DFT results

Compound	Symmetry	System	Method	Remark	Formation energy [eV per atom]	experiment
tetragonal perovskite NaTaO₃	-	-	MACE-MPA-0+D3(BJ) (machine-learned potential)	-	-2.86	NaTaO3 (orthorhombic perovskite, Pnma): formation enthalpy = -1378 kJ/mol (powder, 298 K, oxide melt solution calorimetry with thermochemical cycle)
rhombohedral Ni3 Pt1 S6	R3̄	12% unlike-species pairs, R3̄ ordering	HSE06	doubtful: it includes the strain energy of another functional's geometry	-0.25	-
trigonal Re2 S2 Se4 W1	P3m1	-	LDA	doubtful: it includes the strain energy of another functional's geometry	-0.39	-
NbTi2Si3C6	P3m1	-	HSE06	doubtful: it includes the strain energy of another functional's geometry	-0.07	-
hexagonal Ge3 La1	P6₃/mmc	-	r²SCAN	-	-0.49	-
monoclinic Co4 Ir1	C2/m	-	r²SCAN	doubtful: it includes the strain energy of another functional's geometry	0.04	-
monoclinic C₅H₈Cl₈Ta₂O₅	P2₁/c	-	r2SCAN+D3(BJ)-ATM	-	-1.10	-
monoclinic Cu2 Hf1 K2 S4	C2/m	-	r²SCAN	-	-1.30	-
tetragonal Ca2 Co4 Si3 Ta1	P4̄m2	-	SevenNet-0 (machine-learned potential)	-	-0.50	-
orthorhombic Ge1 Rh1	Pnma	-	SevenNet-l3i5 (machine-learned potential)	-	-0.56	formation enthalpy = -0.59 eV per atom (by direct synthesis calorimetry)
tetragonal Au1 Mn2 S4 Sn1	I4̄2m	-	PBEsol	-	-0.30	-
rhombohedral As2 B5 Ga2 Sb5	R3m	-	r²SCAN	-	0.30	-
monoclinic Au3 Pd4 Ta2	C2/m	-	PET-OMat-S (machine-learned potential)	-	-0.35	-
tetragonal Cs1 Cu1 F4	P4/mmm	-	MS-PBEl	doubtful: it includes the strain energy of another functional's geometry	-1.82	-
orthorhombic C3 Cr4 O1	Cmmm	-	optPBE-vdW	doubtful: it includes the strain energy of another functional's geometry	-0.28	-
B5Al2Sb7	I-4m2	-	PET-OMat-S (machine-learned potential)	-	0.34	-